Calculated properties

AgCrTiS4 (space group I212121), neutral Ag-on-Cr antisite, 28-atom cell by GGA-PBEsol -> average displacement of first-nearest-neighbor atoms away from the defect site 0.156 angstrom, max. displacement of host atoms 0.292 angstrom
tetragonal Sr2Cu4GeAs3 (space group P-4m2), neutral native As interstitial (As(i)), 30-atom simulation cell, with respect to the elemental phases by r2SCAN+SOC (remark: doubtful: it includes the strain energy of another functional's geometry) -> defect formation enthalpy ΔH_f 2.91 eV
tetragonal Ba2SrPd4Sn3 (space group P-4m2) by GGA-PBEsol -> a-axis lattice constant 4.744 angstrom, cell length c 11.12 angstrom
rhombohedral In3Te4 (space group R-3m), S on the Te site (STe) (3-fold site), 1-in-16 replacement by rVV10 -> energy of substitution -0.48 eV
Ag2MnSnS4 (space group I-4), Bi substituting for Sn, 1 in 4 by GGA-PBEsol -> theoretical maximum bandgap in the neighbourhood of the Fermi energy 0.398 eV, theoretical ε(lowest unoccupied) − ε(highest occupied) 0.000 eV [expt.: undoped Ag2MnSnS4 (monoclinic): band gap = 2.0 eV]
VCr7 (space group I4/mmm) by LDA -> density of states within about 0.2 eV of the Fermi energy 0.621 states/eV per atom
tetragonal CuGa4AlTe8 (space group P-42m), Si on the Ga site (SiGa), 1-in-8 replacement by r²SCAN -> a-axis lattice constant 5.990 angstrom, cell length c 11.93 angstrom, average distance from the dopant site to its 4 nearest neighbors 2.602 angstrom, relative change in volume per atom 0.218 %
tetragonal SrLaRu2Si2 (space group P4mm), neutral Ru-site vacancy (VRu), 24-atom simulation cell, with respect to the elemental phases by r²SCAN -> defect formation enthalpy ΔH_f 2.35 eV
monoclinic Zr4AsS5 (space group C2/m) by r²SCAN -> mean separation ⟨d⟩ between sulfur and its 3 closest neighbors 2.587 angstrom
orthorhombic BeSiN2 (space group Pna2_1), Cl on the N site (ClN) (site 1 of 2), doped with 3.12% chlorine by DD-r2SCANH -> theoretical ε(lowest unoccupied) − ε(highest occupied) 3.650 eV
Ag2Cu5 (space group I4/mmm), (100) surface, 4.1 Å film by r²SCAN -> specific surface energy 1.51 J m-2
tetragonal Ir4Ni5 (space group I4/mmm) by HSE -> density of states within about 0.2 eV of the Fermi energy 0.901 states/eV per atom
trigonal RhGe4 (space group P3_121) by HSE (remark: doubtful: it includes the strain energy of another functional's geometry) -> E_form -0.24 eV per atom
2H-ScCuO2, In on the Cu site (InCu), 1-in-8 replacement by HSE -> theoretical maximum bandgap in the neighbourhood of the Fermi energy 1.627 eV, theoretical ε(lowest unoccupied) − ε(highest occupied) 1.627 eV [expt.: undoped ScCuO2 (phase not stated): optical gap = 3.3 eV]
rhombohedral Sn3PtS8 (space group R-3m), neutral antisite Pt on the S sublattice (PtS) (next to 3 Sn), 24-atom simulation cell, with respect to the elemental phases by rev-vdW-DF2 -> defect formation enthalpy ΔH_f 1.51 eV
monoclinic Ca4MgNbO6 (space group C2/m) by OFR2 -> density of states within about 0.4 eV of the Fermi energy 0.403 states/eV per atom
(001) monoclinic BaSiSe3 surface (space group C2/m), film 5.3 angstroms in thickness by rev-vdW-DF2 -> IP 5.41 eV
tetragonal ZrTi2Nb2N5 (space group I4mm), O on the N site (ON) (next to 5 Ti and 1 Zr), 1-in-25 replacement by GGA-PBEsol -> density of states within about 0.4 eV of the Fermi energy 0.421 states/eV per atom
(10-10) hexagonal Ti2NSb surface (space group P6_3/mmc), film 13.9 angstroms in thickness by r²SCAN -> E_vac − E_F 3.48 eV
monoclinic Hf4InN (space group P2/m) by r2SCAN+rVV10 (remark: doubtful: the average over energy may be far from the value at the Fermi level itself, and can even change the other way) -> density of states within about 0.4 eV of the Fermi energy 0.543 states/eV per atom
tetragonal La2Rh3ZnP4 (space group P-4m2), In on the Zn site (InZn), 1-in-4 replacement by r²SCAN (remark: doubtful) -> energy of substitution 0.72 eV
BaTiO3 (space group Amm2), Gd substituting for Ti, 1 in 8 by SevenNet-l3i5 (machine-learned potential) -> energy of substitution 1.43 eV
Ca2BN2Cl (space group Pnma), (001) surface, 9.0 Å film by GGA-PBEsol -> theoretical E_g^dir 0.349 eV [expt.: bulk Ca2BN2Cl (Pnma): band gap = 3.99 eV (powder, diffuse reflectance)]
(11-20) hexagonal ScPdSi surface (space group P-6m2), film 6.3 angstroms in thickness by r2SCAN+SOC (remark: doubtful: the cells may differ in a second way, such as a distortion that only some of them made, so their differences needn't come from the stated change) -> specific surface energy 1.70 J m-2